Calculated properties

Within DFT (r2SCAN), IrNdGe in Pnma is found to have a V/N of 20.1 A^3/atom.
Pm₃NaSe₄ in Pm3̄m was studied in r²SCAN+rVV10, where its V/N equals 25.6 A^3/atom.
FeB2O4 in Pbcn was studied in DFT (r2SCAN), where its V/N equals 10.1 A^3/atom.
In24NbV7O56 in Fmm2 was studied in DFT (r2SCAN), where its V/N equals 12.1 A^3/atom.
Within DFT (r2SCAN), PtBaGe₃ in I4mm is found to have a V/N of 21.7 A^3/atom. As measured, it has a volume of 21.31 Å³/atom (293 K, diffraction).
Within r²SCAN+rVV10, BiRhSb in P2₁/c is found to have a V/N of 23.3 A^3/atom.
Within r²SCAN+D4, LiPt2Bi4 in R-3m is found to have a V/N of 24.7 A^3/atom.
BiSn₂Ca₅ in I4/mcm was studied in r²SCAN+rVV10, where its V/N equals 31.3 A^3/atom.
Within DFT (r2SCAN), full-Heusler SnHfNi₂ in Fm3̄m is found to have a V/N of 15.1 A^3/atom. When it is measured, the volume is 15.19 Å³/atom (diffraction).
Within r²SCAN+rVV10, Hg₃AgCl₈ in P1̄ is found to have a V/N of 25.8 A^3/atom.
SnHgAg₂Te₂S₂ in C2 was studied in r²SCAN+rVV10, where its V/N equals 28.4 A^3/atom.
Within DFT (r2SCAN), Pd₃P in Pnma (spin polarisation off) is found to have a V/N of 14.7 A^3/atom. In experiments on Pd3P (Pnma), the volume is 14.35 Å³/atom (diffraction).
zabuyelite (Li2CO3) in C2/c was studied in DFT (r2SCAN), where its V/N equals 9.6 A^3/atom. As measured, it has a volume of 9.74 Å³/atom (diffraction).
Pb₃Sr₇N₂ in I4/mmm was studied in DFT (r2SCAN), where its V/N equals 31.5 A^3/atom.
PtCuSbS₂ in Cmc2₁ was studied in HSE06+D3, where its V/N equals 18.2 A^3/atom.
Pd₃Sr₂ in Cmce was studied in DFT (r2SCAN), where its V/N equals 23.4 A^3/atom.